Simulation summary

Measurements on SrB4O7 (Pmn21) find a formation enthalpy of -3332.6 kJ/mol (orthorhombic, 298 K). Calculations on SrB4O7 (Pmn21) with HSE06 hybrid DFT yield an energy of formation of -2.73 eV per atom.
Calculations on beta-Nb2C (P-31m) (reaction: uptake_O2) with the RPA on a reaction (on r2SCAN's orbitals, with some energies from r2SCAN) (remark: from its rivals and with the correction of another form of a product) yield an energy given off on taking up O2 by the RPA of 8.02 eV per molecule.
Calculations on Al7 N16 Ti8 Zr1 (P-1) with r2SCAN meta-GGA yield a net moment of 0.00 μB per atom.
With r2SCAN meta-GGA, we obtain for a neutral vacancy on the sulfur sublattice in Cd2 Ge1 S4 (I-42m) a change of the net moment by a vacancy of 0.00 μB.
Calculations on the (0001) surface plane of C3 Nb2 Ti2 (R-3m) with the study of adsorption in HSE06+D4 (starting from r2SCAN's structures) yield an adsorption energy of H by HSE06+D4 of -1.62 eV.
With HSE06 hybrid DFT, we obtain for Ag2 Be1 Sn1 Te4 (I-4) a theoretical least direct gap of 1.19 eV and a theoretical band gap with spin-orbit coupling of 0.88 eV.
Experiment gives AgInSe2 (I-42d) a density of 5.81 g/cm³ (chalcopyrite, X-ray) and a cohesive energy of 3.122 eV per atom (mass spectrometry). Calculations on tetragonal silver indium selenide with r2SCAN+rVV10 yield a density of 5.73 g/cm³, an energy above competing phases of -18 meV/atom and a cohesive energy of 3.30 eV/atom.
In the lab, CaTa2O6 (Pnma) shows a volume of 12.41 Å³/atom (diffraction). Calculations on CaTa2O6 (Pm-3) with r2SCAN+rVV10 yield a volume of 13.0 Å³ per atom.
Calculations on B1 Cu2 In1 S4 (I-4) with r2SCAN meta-GGA yield a volume of 17.5 Å³ per atom.
Calculations on clinohedrite (CaZnSiO4·H2O) with PBE0 yield a theoretical band gap of 6.30 eV.
Calculations on the (201) surface plane of lanthanum sesquisulfide (La2S3) (Pnma) with r2SCAN+rVV10 yield a surface energy of 0.77 J/m².
With G0W0 from r2SCAN, we obtain for HgBe2S3 (Fdd2) a theoretical band gap by G0W0 of 3.61 eV.